Sn$_3$Si$_4$Ge$_7$ (R3m); PBE; ΔH$_f$ 0.09 eV atom⁻¹
Ti5Nb2N7 (C2/m); LDA (remark: doubtful: it includes the strain energy of another functional's geometry); ΔH$_f$ -1.91 eV atom⁻¹
CdAgMg$_2$ (Fm-3m); SCAN; ΔH$_f$ -0.23 eV atom⁻¹
AlGaO$_3$ (Cm); r2SCAN+D3(BJ); ΔH$_f$ -2.71 eV atom⁻¹
V$_2$Ti$_3$CN$_4$ (R3m); PBE (remark: doubtful: it includes the strain energy of another functional's geometry); ΔH$_f$ -1.49 eV atom⁻¹
Ge3N4 (I-43d); PET-OMat-S (machine-learned potential); ΔH$_f$ -0.04 eV atom⁻¹ [experimental value: Ge3N4 (phase not stated): formation enthalpy = -65.3 kJ/mol (298 K)]
AlPt$_3$Na (P6/mmm); PBE; ΔH$_f$ -0.55 eV atom⁻¹
Cu$_2$GeSiO$_6$ (R3); LDA (remark: doubtful: it includes the strain energy of another functional's geometry); ΔH$_f$ -1.71 eV atom⁻¹
Zr3TiO8 (P-4m2); SevenNet-0+D3(BJ) (machine-learned potential); ΔH$_f$ -3.27 eV atom⁻¹
FeCrAs$_2$ (Pmc2$_1$); MACE-MPA-0 (machine-learned potential); ΔH$_f$ -0.18 eV atom⁻¹
SrPd$_2$AsBi (I4mm); PBEsol; ΔH$_f$ -0.65 eV atom⁻¹
TiZrS$_4$ (P2$_1$2$_1$2); r2SCAN+rVV10; ΔH$_f$ -1.62 eV atom⁻¹
spinel Si$_3$N$_4$; r2SCAN (remark: doubtful: it includes the strain energy of another functional's geometry); ΔH$_f$ -1.16 eV atom⁻¹ [experimental value: formation enthalpy = -776 kJ/mol (powder, oxide melt drop solution calorimetry)]
W$_2$VCsO$_9$ (Cccm); PBE+U; ΔH$_f$ -2.27 eV atom⁻¹
AuPt (R-3m); rSCAN; ΔH$_f$ 0.03 eV atom⁻¹
Ge4Se3S (Pm-3m); MACE-MPA-0 (machine-learned potential); ΔH$_f$ -0.21 eV atom⁻¹
Li$_2$SeO (P6$_3$mc); LDA; ΔH$_f$ -1.17 eV atom⁻¹
ZrSi$_2$C$_3$ (P3m1); PBEsol; ΔH$_f$ -0.02 eV atom⁻¹
Au$_3$RbNI (P3m1); PET-OMat-S (machine-learned potential); ΔH$_f$ 0.07 eV atom⁻¹
Sn$_4$Ge$_3$Pb$_3$ (Imm2); revTPSS (remark: doubtful: it includes the strain energy of another functional's geometry); ΔH$_f$ 0.23 eV atom⁻¹
AlScN$_2$ (R-3m); rev-vdW-DF2; ΔH$_f$ -1.76 eV atom⁻¹
Ag$_5$NI$_2$ (R-3m); PBEsol; ΔH$_f$ 0.34 eV atom⁻¹
CdHgSTe (Pmm2); SCAN (remark: doubtful: it includes the strain energy of another functional's geometry); ΔH$_f$ -0.36 eV atom⁻¹
ZrZn2Ge (P4/mmm); PBEsol; ΔH$_f$ -0.44 eV atom⁻¹